trigonal ZnMgO₂ in P3m1, #156 | r2SCAN meta-GGA | high-frequency dielectric constant ε∞ (r2SCAN) 3.44
P2Te2O9 in Cc | r2SCAN meta-GGA | high-frequency dielectric constant ε∞ (r2SCAN) 3.65
orthorhombic Nb₂SrKO₆F in Immm, #71 | r2SCAN meta-GGA | high-frequency dielectric constant ε∞ (r2SCAN) 3.64
LaY3Sc4O12 in Pm | r2SCAN meta-GGA | high-frequency dielectric constant ε∞ (r2SCAN) 4.42
huntite-type YGa₃B₄O₁₂ in R32, #155 | r2SCAN meta-GGA | high-frequency dielectric constant ε∞ (r2SCAN) 3.33
palmierite-type V₂Ba₃O₈ | r2SCAN meta-GGA | high-frequency dielectric constant ε∞ (r2SCAN) 3.68
Mg4CdTe5 in P3m1 | r2SCAN meta-GGA | high-frequency dielectric constant ε∞ (r2SCAN) 5.37
o-Zr₃N₄ | r2SCAN meta-GGA | high-frequency dielectric constant ε∞ (r2SCAN) 9.64
monoclinic Zn₂Rb₂O₃ in C2/m, #12 | r2SCAN meta-GGA | high-frequency dielectric constant ε∞ (r2SCAN) 3.51
monoclinic Ta₂O₁₃Se₄ in Pc, #7 | r2SCAN meta-GGA | high-frequency dielectric constant ε∞ (r2SCAN) 4.30
cubic SnPdZr in F4̄3m, #216 | r2SCAN meta-GGA | high-frequency dielectric constant ε∞ (r2SCAN) 18.29
orthorhombic HgMgSe₂ in Pmn2₁, #31 | r2SCAN meta-GGA | high-frequency dielectric constant ε∞ (r2SCAN) 6.72
α-B2O3 in P3121 | r2SCAN meta-GGA | high-frequency dielectric constant ε∞ (r2SCAN) 2.69
tetragonal Cd₃Mg₂TeS₄ in I4̄m2, #119 | r2SCAN meta-GGA | high-frequency dielectric constant ε∞ (r2SCAN) 5.18
Ca2ZrO4 in C2/m | r2SCAN meta-GGA | high-frequency dielectric constant ε∞ (r2SCAN) 3.44
Mg2ZnAs2 in P3m1 | r2SCAN meta-GGA | high-frequency dielectric constant ε∞ (r2SCAN) 10.83
orthorhombic BeCaNaSi₂O₆F in P2₁2₁2₁, #19 | r2SCAN meta-GGA | high-frequency dielectric constant ε∞ (r2SCAN) 2.54
chalcopyrite AlCuSe₂ | r2SCAN meta-GGA | high-frequency dielectric constant ε∞ (r2SCAN) 6.86; vs observed: electronic permittivity = 6.3 (298 K, from refractive index squared)
hexagonal ZnSrOTe in P6₃mc, #186 | r2SCAN meta-GGA | high-frequency dielectric constant ε∞ (r2SCAN) 5.45
monoclinic Zn₂HgSe₃ in Cc, #9 | r2SCAN meta-GGA | high-frequency dielectric constant ε∞ (r2SCAN) 7.80
monoclinic BiCa₂F in P2₁/c, #14 | r2SCAN meta-GGA | high-frequency dielectric constant ε∞ (r2SCAN) 7.70
monoclinic ZrY₂O₅ in C2/c, #15 | r2SCAN meta-GGA | high-frequency dielectric constant ε∞ (r2SCAN) 4.17
triclinic SnCsS₃ in P1̄, #2 | r2SCAN meta-GGA | high-frequency dielectric constant ε∞ (r2SCAN) 4.19
GaS in R-3m | r2SCAN meta-GGA | high-frequency dielectric constant ε∞ (r2SCAN) 5.82; vs observed: GaS (P63/mmc): electronic permittivity = 7.2 (in the basal plane, at 295 K, by far-infrared transmission, on a single crystal)